HSE06 hybrid DFT run on C₂H₆KN₄O₄P (space group Fdd2, orthorhombic) finished: theoretical minimum direct band gap = 7.01 eV, theoretical E_gap with SO coupling = 6.97 eV
HSE06 hybrid DFT run on Rb₃Sb₂Br₉ (space group P-3m1, trigonal) finished: theoretical minimum direct band gap = 2.33 eV, theoretical E_gap with SO coupling = 2.20 eV, theoretical minimum direct band gap with spin-orbit coupling = 2.22 eV [experiment: optical gap 2.48 eV, optical gap 2.48 eV (at an unstated temperature)]
HSE06 hybrid DFT run on C₉H₁₄N₂O₂ (space group P2₁, monoclinic) finished: theoretical minimum direct band gap = 5.99 eV, theoretical E_gap with SO coupling = 5.94 eV
HSE06 hybrid DFT run on K2ThNpO6 (space group Fm-3m) finished: theoretical minimum direct band gap = 3.90 eV
HSE06 hybrid DFT run on Rb₂LiUSe₄ (rubidium lithium uranium selenide) (space group P2/m, monoclinic) finished: theoretical minimum direct band gap = 1.80 eV
HSE06 hybrid DFT run on LaGaF6 (space group Fm-3m) finished: theoretical minimum direct band gap = 8.95 eV, theoretical E_gap with SO coupling = 8.91 eV
HSE06 hybrid DFT run on Tl2InPaS4 (space group P2/m) finished: theoretical minimum direct band gap = 0.95 eV, theoretical E_gap with SO coupling = 0.37 eV, theoretical minimum direct band gap with spin-orbit coupling = 0.69 eV
HSE06 hybrid DFT run on GdPSeS₃ (space group P2₁/m, monoclinic) finished: theoretical minimum direct band gap = 2.68 eV
HSE06 hybrid DFT run on BiMg₂ZrO₆ (bismuth magnesium zirconium oxide) (space group R3, rhombohedral) finished: theoretical minimum direct band gap = 2.55 eV, theoretical E_gap with SO coupling = 1.01 eV
HSE06 hybrid DFT run on Mg3HfZr2N6 (space group C2/m) finished: theoretical minimum direct band gap = 2.41 eV, theoretical E_gap with SO coupling = 2.04 eV, theoretical minimum direct band gap with spin-orbit coupling = 2.40 eV
r2SCAN+rVV10 run on NbTe₄I (space group P2₁/c, monoclinic) finished: theoretical minimum direct band gap = 0.39 eV, theoretical E_gap with SO coupling = 0.28 eV
HSE06 hybrid DFT run on Cs₂CoNpO₆ (cesium cobalt neptunium oxide) (space group I4/mmm, tetragonal) finished: theoretical minimum direct band gap = 2.04 eV, theoretical E_gap with SO coupling = 1.94 eV